Computed values

formula & symmetry & system & method & remark & result & experiment \\
\hline
Ni$_5$AuIn$_9$ & P31m & - & BEEF-vdW & - & density of states N(E) averaged over approximately E$_F$ ± 0.4 eV 0.304 states/eV per atom & - \\
LaBiTe & P4/nmm & - & r²SCANh & - & volume 32.8 Å3/atom & - \\
CuInS$_2$ & P1 & - & PBEsol & doubtful: it relaxed to a cell whose proportions differ from the given one's by over 8% & volume 20.8 Å3/atom & CuInS2 (I-42d): volume = 21.04 Å³/atom (diffraction) \\
FeSi & P2$_1$/c & +1.6% uniaxial strain along [100], other dimensions held & r2SCAN & - & density of states N(E) averaged over approximately E$_F$ ± 0.2 eV 0.523 states/eV per atom; spin polarization near the Fermi level -82.33 %; highest spin moment of any atom 1.130 μ_B; strain-induced change in total energy 3.812 meV atom⁻¹; stress along the uniaxial loading direction (positive for tension) 6.921 GPa & - \\
Al2Se3 & I41md & - & PBEsol & - & hole effective mass (harmonic mean over directions) 0.517 m₀; G$_{VRH}$ 15.03 GPa; VRH Young's modulus 37.72 GPa; elastic constant C$_{11}$ 66.10 GPa; elastic constant C$_{12}$ 11.89 GPa & - \\
KYbO$_2$ & R-3m & - & r2SCAN & - & average electron effective mass 0.64 m₀ & - \\
Pr$_2$Fe$_2$O$_3$Se$_2$ & I4/mmm & -3% biaxial strain in the (001) plane & HSE06 & - & net magnetic moment μ 1.33 μB per atom & - \\
W$_3$Ru$_4$Ti & I4/mmm & - & HSE06 & - & volume 14.6 Å3/atom & - \\
β-Y2NCl3 & C2/m & +1.2% uniaxial strain along [010] & PBEsol & - & calculated band gap 1.97 eV & - \\
TaTiPt$_2$ & P4/mmm & - & HSE06 & doubtful: it includes the strain energy of another functional's geometry & formation enthalpy -0.75 eV per atom & - \\
Cr3Fe & P63/mmc & - & MEAM (force field) & - & elastic constant C$_{44}$ 27.68 GPa; Poisson's ratio (Hill) 0.416; polycrystalline longitudinal sound velocity 5.558 km s⁻¹; transverse sound velocity v$_t$ of the polycrystalline aggregate 2.107 km s⁻¹; θ$_D$ from the mean sound velocity 310.7 K & - \\
Rb2SrZn2S4 & C2/m & - & HSE06 & - & calculated E$_g$ (direct) 3.393 eV & - \\
Ti$_5$Pt$_4$NiGe$_5$ & R3m & - & PBEsol & - & hole effective mass (harmonic mean over directions) 0.799 m₀ & - \\
Ag2ZnSiS2Te2 & C2 & - & HSE06 & - & calculated E$_g$ (direct) 1.660 eV; median optical transition energy 5.504 eV & - \\
Cu7Sn3 & C2/m & - & r2SCAN & - & density of states N(E) averaged over approximately E$_F$ ± 0.2 eV 0.294 states/eV per atom & - \\
BaAl$_2$SnO$_6$ & P4/mmm & - & PBEsol & - & density of states N(E) averaged over approximately E$_F$ ± 0.2 eV 0.221 states/eV per atom & - \\
AgSmSe2 & R-3m & on the lattice of NaSmSe2 & r2SCAN & doubtful: the cells may be in different spin or electronic states, so their differences needn't come from the stated change & density of states N(E) averaged over approximately E$_F$ ± 0.2 eV 1.476 states/eV per atom; mean magnitude of the group velocity on the Fermi surface 0.951 10⁵ m/s; spin polarization near the Fermi level 79.02 % & - \\
Hf2Nb3WN6 & Amm2 & - & r2SCAN & - & volume 10.9 Å3/atom & - \\
CaGa$_4$O$_7$ & C2/c & +1.5% uniaxial strain along [010], other dimensions held & r2SCAN & doubtful & hole effective mass (harmonic mean over directions) 1.817 m₀ & - \\
Cu2InAlSe4 & Ama2 & - & r2SCAN & - & reflectance (589 nm) 26.55 %; 589 nm refractive index 3.011; absorption index k at 589 nm 0.555; 193 nm refractive index 2.311; absorption index k at 193 nm 2.001 & - \\
Eu$_2$Re$_3$B$_6$ & C2/c & - & PBE+U & - & a-axis length 6.806 Å; b-axis lattice constant 10.62 Å; unit-cell edge length c 7.606 Å; interaxial angle β in the conventional cell 90.20 deg & - \\
Co$_4$NiPt$_4$Cu & Cm & at 3 GPa & EAM (force field) & - & volume 12.2 Å3/atom & - \\
UCo$_4$Al & F-43m & - & PBEsol & doubtful & density of states N(E) averaged over approximately E$_F$ ± 0.2 eV 1.390 states/eV per atom & - \\
Ca$_2$AsH & P4/nmm & on the lattice of Ca2SbH & PBEsol & - & bulk modulus K 28 GPa & - \\